orthorhombic BaY15Pt16P16 (space group Fmm2, No. 42); r2SCAN; modulus of rigidity: 51 GPa; modulus of elasticity in tension: 135 GPa
tetragonal YRuSi (space group P4/nmm, No. 129); r2SCAN; modulus of rigidity: 65 GPa; modulus of elasticity in tension: 163 GPa
orthorhombic samarium orthochromite (space group Pnma, No. 62); r2SCAN+U; modulus of rigidity: 102 GPa; modulus of elasticity in tension: 261 GPa
tetragonal Mg2Zr2Ag (space group I4/mmm, No. 139); r2SCAN; modulus of rigidity: 36 GPa; modulus of elasticity in tension: 93 GPa
R-Nb2O5 (space group C2/m); r2SCAN; modulus of rigidity: 55 GPa; modulus of elasticity in tension: 148 GPa [experimental value: Nb2O5 (P2/m): shear modulus 58.5 GPa (polycrystal, 295 K, sonic resonance); Nb2O5 (phase not stated): Young's modulus 180 GPa (298 K)]
cubic LiPdAl2 (space group Fm-3m, No. 225); PBEsol; modulus of rigidity: 60 GPa; modulus of elasticity in tension: 153 GPa
triclinic NiZn15Sn16Sb16As16 (space group P1, No. 1); r2SCAN+rVV10; modulus of rigidity: 30 GPa; modulus of elasticity in tension: 76 GPa
trigonal WAlGe (space group P3212, No. 153); r2SCAN+rVV10; modulus of rigidity: 129 GPa; modulus of elasticity in tension: 318 GPa
hexagonal DyAgSi (space group P-62m, No. 189); r2SCAN; modulus of rigidity: 60 GPa; modulus of elasticity in tension: 149 GPa
KSmF4 (space group Pnma); r2SCAN; modulus of rigidity: 33 GPa; modulus of elasticity in tension: 86 GPa
triclinic Mg14FeSnSi8O32 (space group P-1, No. 2); r2SCAN+U; modulus of rigidity: 75 GPa; modulus of elasticity in tension: 188 GPa
orthorhombic CrCoB3 (space group Cmcm, No. 63); r2SCAN; modulus of rigidity: 187 GPa; modulus of elasticity in tension: 453 GPa